First-principles data

According to r2SCAN, Rb2MoO2F4 (Ama2) has a volume of 16.7 Å^3/atom.

As measured, Li2ZnCl4 (Fd-3m) has a volume of 19.77 Å³/atom (diffraction). At the r2SCAN+rVV10 level, lithium zinc chloride (Pmn2_1) shows a volume of 22.3 Å^3/atom.

According to HSE06, Be4ZnS5 (Cmc2_1) has a volume of 15.3 Å^3/atom.

According to r2SCAN+D4, NH4ClO3 (R3m) has a volume of 9.4 Å^3/atom.

When Na2AgSb (Cmcm) is measured, the volume is 26.50 Å³/atom (diffraction). According to r2SCAN+rVV10, Na2AgSb (Cmcm) has a volume of 25.7 Å^3/atom.

At the r2SCAN level, PtNbMg (F-43m) shows a volume of 19.5 Å^3/atom.

According to r2SCAN, NbNaO2F2 (Pc) has a volume of 13.2 Å^3/atom.

According to PBEsol, ZrSc2S4 (Cmmm) has a volume of 19.0 Å^3/atom.

According to r2SCAN, Ni4La3As4O2 (I4/mmm) has a volume of 17.4 Å^3/atom.

According to r2SCAN+rVV10, PbPdBa (P2_13) has a volume of 31.5 Å^3/atom.

Measurements on Fe3TlTe3 (P63/m) find a volume of 22.84 Å³/atom (diffraction). According to r2SCAN+rVV10, Fe3TlTe3 (P6_3/m) has a volume of 22.6 Å^3/atom.

According to r2SCAN+rVV10, ordered Na0.5Li0.5Cl (Fd-3m) has a volume of 18.9 Å^3/atom.

According to rev-vdW-DF2, Tl2BrF (I-4m2) has a volume of 29.3 Å^3/atom.

At the r2SCAN level, TbNiCuSi6 (Cmcm) shows a volume of 15.8 Å^3/atom.

At the r2SCAN+rVV10 level, PbCl6 (P4/mmm) shows a volume of 29.1 Å^3/atom.

As measured, PbO2 (Pbcn) has a volume of 13.49 Å³/atom (diffraction). According to r2SCAN+rVV10, alpha-PbO2 (Pbcn) has a volume of 13.5 Å^3/atom.

At the r2SCAN+rVV10 level, Li3AsI (P6_3/mmc) shows a volume of 24.5 Å^3/atom.

At the r2SCAN level, Nb3CaBa2O9 (P-3m1) shows a volume of 13.4 Å^3/atom.

In the lab, Li2Se (Fm-3m) shows a volume of 18.05 Å³/atom (diffraction). At the r2SCAN+D4 level, dilithium selenide (Pnma) shows a volume of 16.6 Å^3/atom.

At the r2SCAN level, Bi3Zr5As (P6_3/mcm) shows a volume of 22.5 Å^3/atom.

At the r2SCAN level, NaLi3B4F16 (P2/m) shows a volume of 10.7 Å^3/atom.

At the PBEsol level, cubic WSrO3 shows a volume of 12.4 Å^3/atom.

According to r2SCAN, CdAu5 (R32) has a volume of 17.9 Å^3/atom.

According to r2SCAN+rVV10, CoSrB (P4/nmm) has a volume of 19.2 Å^3/atom.

According to PBEsol, KI5O13 (C2) has a volume of 16.0 Å^3/atom.

According to PBE, TlAu3Ge (P4mm) has a volume of 23.2 Å^3/atom.

Experimentally, MoO3 (Pnma) has a volume of 12.69 Å³/atom (diffraction). At the r2SCAN+D4 level, molybdic anhydride-II shows a volume of 12.6 Å^3/atom.

In experiments on RbAlF4 (P4/mmm), the volume is 14.07 Å³/atom (diffraction). According to r2SCAN, RbAlF4 (P4/mmm) has a volume of 14.1 Å^3/atom.

Experimentally, RbInMo2O8 (P-3m1) has a volume of 18.62 Å³/atom (diffraction). According to r2SCAN, RbInMo2O8 (R-3) has a volume of 16.8 Å^3/atom.

According to PBEsol, Sc11Er5O24 (P-1) has a volume of 12.5 Å^3/atom.

Measurements on CdSO4 (Pmn21) find a volume of 12.12 Å³/atom (diffraction). At the r2SCAN+D4 level, CdSO4 (Cmcm) shows a volume of 12.9 Å^3/atom.

According to r2SCAN, MgLi2F4 (Pbam) has a volume of 9.7 Å^3/atom.